DFT results

Calculations on WCrPb2O6 (Fm-3m) (uniaxial strain ε = +1.6% along [110]) with DFT (PBEsol) yield a density of states within about 0.2 eV of the Fermi level of 0.198 states/eV per atom, a spin polarisation near the Fermi level of -93.44 %, a largest spin moment on one atom of 2.306 μB, an energy relative to the unstrained cell of 1.496 meV/atom and a uniaxial stress, positive in tension of 2.762 GPa.
With DFT (r2SCAN), we obtain for LaCuZn2Si (Imm2) (on the lattice of LaAuZn2Si) a mean distance to the nearest neighbour of 2.664 Å and a mean distance from the Cu site to its 4 nearest neighbours of 2.543 Å.
Calculations on MgCu2ZnO4 (Pmm2) (on the lattice of MgSn2ZnO4) with r²SCAN+rVV10 yield a net magnetic moment of 0.23 μB per atom.
With r²SCAN+D3(BJ), we obtain for WS2 (P-6m2) (-0.75% biaxial strain in the (0001) plane) a hole mass (harmonic mean over directions) of 0.739 m_e, an energy relative to the unstrained cell of 2.087 meV/atom and a mean in-plane stress, positive in tension of -2.344 GPa. Experimentally, WS2 (single-layer 2H, P63/mmc) has a hole mass of 0.45 m_e (monolayer, doped, 85 K, ARPES).
With MACE-MPA-0 (machine-learned potential), we obtain for CdNiCu4 (P4/mmm) (remark: doubtful: it relaxed to a cell whose proportions differ from the given one's by over 8%) a bulk modulus of 116 GPa.
With r²SCAN+SOC, we obtain for Ti3SbO2 (P-3m1) a volume of 12.9 Å³ per atom.
With vdW-DF2, we obtain for Ag3PdLa4 (Pmm2) (-1.5% equibiaxial strain in (001)) a density of states within about 0.2 eV of the Fermi level of 1.038 states/eV per atom.
Calculations on PdCo3Ge4 (C2/m) with SevenNet-0 (machine-learned potential) yield a lowest optical phonon at the zone centre (negative if imaginary) of 66.09 cm⁻¹.
With PET-OMat-S (machine-learned potential), we obtain for Ir2NiSi2 (P-3m1) a volume of 13.7 Å³ per atom.
With PET-OMat-S (machine-learned potential), we obtain for FeRh4 (R-3m) a formation energy of 0.01 eV per atom.
With MACE-MPA-0 (machine-learned potential), we obtain for Ag3NiCo2 (P3m1) a volume of 14.7 Å³ per atom.
Calculations on RuNb7 (Im-3m) (uniaxial strain ε = +1.5% along [001]) with MACE-MPA-0 (machine-learned potential) yield an energy relative to the unstrained cell of 3.156 meV/atom and a uniaxial stress, positive in tension of 3.841 GPa.
With DFT (r2SCAN), we obtain for NiTe2 (nickel ditelluride) (Pa-3) a shear modulus (Hill average) of 37.07 GPa, a Young's modulus (Hill average) of 96.60 GPa, an elastic constant C11 of 132.7 GPa, an elastic constant C12 of 56.05 GPa, an elastic constant C44 of 36.25 GPa and a Poisson's ratio (Hill average) of 0.303.
Calculations on Bi6S2Te7 (C2/m) with SG4 (remark: doubtful: it includes the strain energy of another functional's geometry) yield a formation energy of -0.21 eV per atom.
With HSE12s, we obtain for Ag3Pt4W (I4/mmm) (fixed WPt4Cu3 cell) a density of states within about 0.2 eV of the Fermi level of 0.306 states/eV per atom.
Calculations on PbFeTeO6 (P-31c) with PET-OMat-S (machine-learned potential) (remark: doubtful: it relaxed to a cell whose proportions differ from the given one's by over 8%) yield a transverse speed of sound in a polycrystal of 2.746 km/s and an elastic Debye temperature of 381.5 K.